RaAs2O6 (P-31m) by PET-MAD-S 1.6 (machine-learned potential) → lowest zone-centre optic mode frequency (negative when imaginary) 87.77 cm-1
Cr-Ir compound CrIr5 (P-62m), (10-10) face, 16.2 Å thick layer by hybrid DFT (HSE06) (remark: doubtful: the cells may be in different spin or electronic states, so their differences needn't come from the stated change) → work function 4.96 eV
Mg-Y-Co-Cu compound MgYCo3Cu (R3m) by DFT-LDA (remark: doubtful: it includes the strain energy of another functional's geometry) → formation energy from the elements -0.13 eV/atom
YHBrI (R3m), V_I⁰ center, 28-site supercell by r²SCAN+D3(BJ) → average outward displacement of the defect's nearest neighbors -0.027 Å, greatest distance moved by any host atom 0.099 Å
MoAs (P-6m2), (11-20) surface, 10.0 Å film by hybrid DFT (HSE06) → work function 4.70 eV
chromium platinum antimonide CrPt6Sb (P4/mmm), V_Cr⁰ center, 32-site supercell by r²SCAN+rVV10 → mean density of states in a window of roughly ±0.4 eV centred on EF 0.804 states/eV per atom, spin polarisation of the electronic states near the Fermi level 36.12 %, net spin magnetisation per cell 11.26 μ_B, maximum atom-resolved spin moment 3.304 μ_B
2H-BaNiO3, Be_Ni center, 1/6 substitution by hybrid DFT (HSE06) → calculated energy gap between occupied and unoccupied states 1.839 eV, net spin magnetisation per cell 2 μ_B, maximum atom-resolved spin moment 0.674 μ_B
VPt3SSe7 (Pm), S_Pt⁰ center (site 2 of 3), 24-site supercell by HSE06+D3(BJ) → net spin magnetisation per cell 2.983 μ_B, maximum atom-resolved spin moment 1.678 μ_B
rubidium tin chloride RbSnCl3 (Amm2), (010) face, 19.0 Å thick layer by PBEsol+D3 (remark: doubtful: it includes the strain energy of another functional's geometry) → γ_surf 0.13 J/m²
Sn5STe4 (C2/m) by r²SCAN+rVV10 → calculated energy gap between occupied and unoccupied states 0.000 eV
Ni5Ga2Sb (I4/mmm), (100) surface, 3.7 Å film by SevenNet-0 (machine-learned potential) → γ_surf 1.29 J/m²
Ti-Pt-Au compound TiPtAu (I4mm), (110) face, 4.7 Å thick layer by DFT (PBEsol) → γ_surf 1.60 J/m²
barium titanium tin oxide Ba2TiSnO6 (P4/mmm) by GAM → V/N 14.0 A^3/atom
Ta-W-Zn compound Ta5W4Zn (P4/mmm), (101) face, 12.7 Å thick layer by DFT (r2SCAN) → γ_surf 3.41 J/m²
AgGaPtO4 (Imma), Cd substituting for Ag, 1 in 4 by DFT-LDA → calculated max. energy gap near EF 0.546 eV, calculated energy gap between occupied and unoccupied states 0.000 eV
V2Ru3 (I4/mmm), neutral Ru vacancy (4-fold site), 25-atom cell by DFT (r2SCAN) → average outward displacement of the defect's nearest neighbors -0.084 Å, greatest distance moved by any host atom 0.092 Å
Ir3Ni4 (I4/mmm), Pt substituting for Ir (next to 8 Ir and 4 Ni), 1 in 15 by DFT (r2SCAN) → substitution energy E_sub 0.08 eV
niobium iron arsenide Nb6FeAs2 (P-62m), (10-10) face, 6.1 Å thick layer by DFT (r2SCAN) → γ_surf 1.80 J/m²
magnesium chromium oxide MgCrO4 (C2/m), N_O center (site 3 of 5), 1/32 substitution by MS0 → calculated max. energy gap near EF 1.599 eV, calculated energy gap between occupied and unoccupied states 1.599 eV
In3PAs2 (Imm2) by DFT (r2SCAN) → length of lattice vector a 4.273 Å, b lattice parameter 12.81 Å, lattice parameter c 6.036 Å, calculated density 5.278 g/cm3, ⟨dNN⟩ 2.589 Å, shortest interatomic distance 2.561 Å
calcium zinc oxide Ca5ZnO6 (C2/m) by DFT (PBEsol) → lowest zone-centre optic mode frequency (negative when imaginary) 49.76 cm-1
beryllium mercury sulfide BeHgS2 (P-4m2), In_Hg center, 1/8 substitution by DFT-LDA → calculated max. energy gap near EF 0.931 eV, calculated energy gap between occupied and unoccupied states 0.000 eV
Ti3MoPt (Cmcm), (001) surface, 8.8 Å film by mBEEF → work function 4.45 eV
delafossite AgInO2 (R-3m) by hybrid DFT (HSE06) → calculated max. energy gap near EF 1.636 eV, calculated energy gap between occupied and unoccupied states 1.636 eV [observed: optical gap = 1.9 eV (optical onset)]
Au-Cu-Sn compound AuCu2Sn3 (P63/mmc), In_Sn center (next to 3 Au and 3 Cu), 1/18 substitution by DFT (PBEsol) → mean density of states in a window of roughly ±0.4 eV centred on EF 0.327 states/eV per atom
Ta-W compound TaW2 (I4/mmm), Mo_W center, 1/18 substitution by DFT-LDA → mean density of states in a window of roughly ±0.4 eV centred on EF 0.421 states/eV per atom
Nb-W compound Nb2W, slab model of the (001) surface, ca. 10 Å thick by optPBE-vdW → mean density of states in a window of roughly ±0.2 eV centred on EF 1.253 states/eV per atom
zirconium selenide ZrSe2 (R-3m), atomically thin sheet, 2-layer-thick film by HSE06+D3 → E_vac − E_VBM 6.16 eV [observed: ZrSe2 (P-3m1): ionisation energy = 6.12 eV (single crystal, (001) face, photoemission)]
B8As3P5 (Cm) by hybrid DFT (HSE06) → E_mix (ref. BP and BAs, both P63mc) 10.43 meV atom⁻¹
indium gold antimonide InAu2Sb (R-3m), (11-20) face, 8.3 Å thick layer by PBEsol+D3 → calculated energy band gap 0.00 eV
Mg-Zr-Rh compound MgZr2Rh (P4mm), (110) face, 9.1 Å thick layer by DFT-LDA → mean density of states in a window of roughly ±0.2 eV centred on EF 0.880 states/eV per atom
Nb-Au compound NbAu2 (P6/mmm), Co_Nb center, 1/9 substitution by HSE12s → mean density of states in a window of roughly ±0.4 eV centred on EF 0.352 states/eV per atom, spin polarisation of the electronic states near the Fermi level -6.82 %, maximum atom-resolved spin moment 2.140 μ_B